| compound | space group | system | method | result | observed |
|---|---|---|---|---|---|
| WMo2ReS8 | P3m1 | - | PBE+D3(BJ) | lattice constant a 3.149 Å; lattice constant c 24.03 Å; density 6.585 g/cm³; mean distance to the nearest neighbour 2.400 Å | - |
| MnFePtCo5 | Pmmm, No. 47 | under uniaxial strain of -1.2% in the [001] direction | GGA-PBEsol | lattice constant a 3.547 Å; lattice constant b 5.065 Å; lattice constant c 5.006 Å; density 11.09 g/cm³; mean distance to the nearest neighbour 2.455 Å; shortest distance from Co to its first shell of neighbours 2.415 Å | - |
| Pt2Ni2GeSi3 | Pm, No. 6 | under uniaxial strain of -1% in the [100] direction | GGA-PBEsol | lattice constant a 5.340 Å; lattice constant b 3.481 Å; lattice constant c 5.843 Å; density 10.16 g/cm³; mean distance to the nearest neighbour 2.342 Å; shortest distance from Pt to its first shell of neighbours 2.372 Å | - |
| IrCoNiSi6 | I4mm | at 6 GPa | GGA-PBE | lattice constant a 3.811 Å; lattice constant c 16.65 Å; density 6.569 g/cm³; mean distance to the nearest neighbour 2.325 Å; shortest distance from Ir to its first shell of neighbours 2.426 Å; longest distance from Ir to its first shell of neighbours 2.457 Å | - |
| Mn3Ni9Ga4 | P4/mmm, No. 123 | - | GGA-PBE | lattice constant a 5.371 Å; lattice constant c 6.685 Å; density 8.368 g/cm³; mean distance to the nearest neighbour 2.518 Å; shortest distance from Ga to its first shell of neighbours 2.517 Å; longest distance from Ga to its first shell of neighbours 2.686 Å | - |
| BaFCl | F-43m | - | DFT-LDA | lattice constant a 6.739 Å; density 4.161 g/cm³; mean distance to the nearest neighbour 2.918 Å; shortest distance from Ba to its first shell of neighbours 2.918 Å; longest distance from Ba to its first shell of neighbours 2.918 Å | BaFCl (phase not stated): density 4.51 g/cm³ (291 K, tetragonal) |
| CaZrPd2Pb | Cmmm, No. 65 | under 1 GPa | GGA-PBEsol | lattice constant a 10.54 Å; lattice constant b 11.02 Å; lattice constant c 3.511 Å; density 8.980 g/cm³; mean distance to the nearest neighbour 2.790 Å; shortest distance from Pb to its first shell of neighbours 2.997 Å | - |
| LaTe3 | - | ultrathin sheet | GGA-PBE | lattice constant a 4.428 Å; mean distance to the nearest neighbour 3.200 Å; height between the outermost atoms 9.578 Å; shortest distance from La to its first shell of neighbours 3.269 Å; longest distance from La to its first shell of neighbours 3.436 Å | - |
| SiO2 | Pna2_1, No. 33 | under uniaxial strain of -1.5% in the [001] direction | GGA-PBE | lattice constant a 5.148 Å; lattice constant b 7.126 Å; lattice constant c 5.020 Å; density 2.167 g/cm³; mean distance to the nearest neighbour 1.625 Å; shortest distance from O to its first shell of neighbours 1.625 Å | unstrained SiO2 (amorphous, fused quartz fiber): density 2.2 g/cm³ |
| MgHgH3F | Amm2 | at 8 GPa | GGA-PBEsol | lattice constant a 2.999 Å; lattice constant b 6.101 Å; lattice constant c 6.759 Å; density 6.632 g/cm³; mean distance to the nearest neighbour 1.832 Å; shortest distance from H to its first shell of neighbours 1.734 Å | - |
| Sr2GaTaO6 | I4/m | - | GGA-PBEsol | lattice constant a 5.549 Å; lattice constant c 7.935 Å; density 7.093 g/cm³; mean distance to the nearest neighbour 2.106 Å | a = 5.577 Å (X-ray powder diffraction) |
| Ga3N2As | P3m1, No. 156 | - | r2SCAN meta-GGA | lattice constant a 3.439 Å; lattice constant c 8.652 Å; density 5.849 g/cm³; mean distance to the nearest neighbour 2.030 Å; shortest distance from N to its first shell of neighbours 1.945 Å; longest distance from N to its first shell of neighbours 2.064 Å | - |